LDA gives full-Heusler VFe$_{2}$Al (ε = -4.5% along [001], all other strain components zero) (remark: doubtful) a density of states within about 0.2 eV of the Fermi energy of 0.118 states/eV per atom.

HSE06 gives monoclinic Pb$_{5}$SnSe$_{6}$ [P2/m] a theoretical minimum direct energy gap of 0.461 eV.

LDA predicts that rhombohedral CdCl$_{2}$ [R$\bar{3}$m] (+1% uniaxial deformation along [11$\bar{2}$0]) has an energy relative to the unstrained structure of 0.266 meV per atom and an axial stress under uniaxial loading (tensile positive) of 0.499 GPa.

HSE06 gives orthorhombic Si$_{2}$GeO$_{6}$ [C222] a theoretical minimum direct energy gap of 6.700 eV.

PET-OMat-S (machine-learned potential) predicts that a freestanding sheet of GeSc$_{2}$Te$_{4}$ (+2.4% uniaxial strain along the shortest lattice vector, other dimensions fixed) has an energy relative to the unstrained structure of 3.086 meV per atom and a uniaxial stress as force per unit width (positive for tension) of 1.865 N/m.

PBEsol predicts that tetragonal Ba$_{4}$CaSn$_{5}$O$_{15}$ [P4/mmm] has a theoretical minimum direct energy gap of 1.482 eV.

RPBE gives trigonal Ge$_{2}$Y$_{2}$Te$_{5}$ [P$\bar{3}$m1] (remark: doubtful: it includes the strain energy of another functional's geometry) a formation energy of -0.74 eV atom⁻¹.

SevenNet-0 (machine-learned potential) gives NbCr2CN2 [P3m1] (remark: without LO-TO splitting) a highest phonon wavenumber at q = 0 (without LO–TO splitting) of 711 cm⁻¹.

PBE predicts that orthorhombic WVO$_{4}$ [Pmn2$_{1}$] (+1.5% biaxial strain parallel to (010)) has a volume per atom of 11.0 Å³/atom.

HSE06@PBE predicts that MgZn3O4 [P3m1] (-1% uniaxial strain along [0001]) has a theoretical E$_{gap}$ of 2.90 eV. When MgZn3O4 (alloy, P63mc) is measured, the band gap is 3.83 eV (film, optical absorption).

PET-OMAD-S (machine-learned potential) predicts that orthorhombic W$_{2}$CoB$_{2}$ [Immm] (-1% uniaxial deformation along [100]) has a volume per atom of 10.0 Å³/atom. When unstrained W2CoB2 (Immm) is measured, the volume is 10.26 Å³/atom (diffraction).

PBE+U gives cubic RbNiF$_{3}$ [Pm$\bar{3}$m] a volume per atom of 14.0 Å³/atom. When RbNiF3 (P63/mmc) is measured, the volume is 14.10 Å³/atom (diffraction).

PET-OMat-S (machine-learned potential) gives rhombohedral ZrVC$_{2}$ [R$\bar{3}$m] a volume per atom of 10.9 Å³/atom.

PBE gives cubic Mn$_{3}$Ga [Pm$\bar{3}$n] (remark: not the ground state; doubtful) a density of states within about 0.2 eV of the Fermi energy of 1.412 states/eV per atom, a DOS spin polarization near E$_{F}$ of 31.21 % and a highest spin magnetic moment among all atomic sites of 0.372 Bohr magnetons. Experiment gives Mn3Ga (I4/mmm) an ordered moment of 2 μB (powder, for Mn, neutron diffraction).

PBEsol+D3(BJ)-ATM predicts that Mg2TlCd [F-43m] has a formation energy of 0.03 eV atom⁻¹.

GLLB-SC gives rhombohedral MgZnSeTe [R3m] an electron band mass of 0.15 m_e.

PBE gives trigonal Cd$_{4}$ZnHgSe$_{2}$Te$_{4}$ [P3m1] (remark: doubtful: it includes the strain energy of another functional's geometry) a formation energy of -0.38 eV atom⁻¹.

PBE gives alpha-MgSO$_{4}$ (shear strain of +5.4% between the [010] and [100] directions) an average nearest-neighbor distance of 1.574 angstrom, a shortest O nearest-neighbour distance of 1.466 angstrom and a d$_{max}$ from O to its first coordination shell of 1.514 angstrom.

PET-MAD-S 1.6 (machine-learned potential) predicts that Ge2HfTiO6 [I4mm] (at 6 GPa) has a volume per atom of 12.4 Å³/atom.

vdW-DF-cx gives trigonal RuRhCo$_{2}$ [P3m1] (remark: doubtful: it includes the strain energy of another functional's geometry) a formation energy of 0.09 eV atom⁻¹.

MACE-MPA-0 (machine-learned potential) gives monoclinic HfTi$_{2}$SiO$_{8}$ [C2/m] (remark: without LO-TO splitting) a highest phonon wavenumber at q = 0 (without LO–TO splitting) of 801 cm⁻¹.

PBE gives W3CoGe2Si6 [C2/m] an avg. NN distance at the Co site (10 neighbors) of 2.558 angstrom.

PBE predicts that La7Mn2Al [P4/mbm] has a net magnetic moment μ of 0.45 μB per atom.

PBEsol gives CaHfAg2Sn4 [P4/mmm] (-1% uniaxial strain along [110]) an average transverse strain of 0.271 %.